DFT results

vdW-DF-cx predicts that a neutral germanium monovacancy (site 2 of 2) in ordered TiPtGe0.5Si0.5 (No. 160) (48 atoms per supercell, pure elements as reference) (remark: doubtful: it includes the strain energy of another functional's geometry) has a formation energy of 4.16 eV.
TASK gives Al substituting for Ta in TaSi2 (P3112) (1 in 9) (remark: doubtful: the average over energy may be far from the value at the Fermi level itself, and can even change the other way) a density of states within about 0.4 eV of the Fermi level of 0.243 states/eV per atom.
HSE06 predicts that a phosphorus atom occupying an oxygen lattice site in B8 barium oxide (1/24 substitution) has a calculated widest gap near the Fermi level of 1.440 eV, a calculated gap between filled and empty levels of 1.440 eV and a net spin moment of the cell of 1 μB. In experiments on undoped BaO (Fm-3m), the band gap is 3.95 eV.
evGW0@r²SCAN gives La3SeO3 (No. 148) a calculated band gap of 1.32 eV.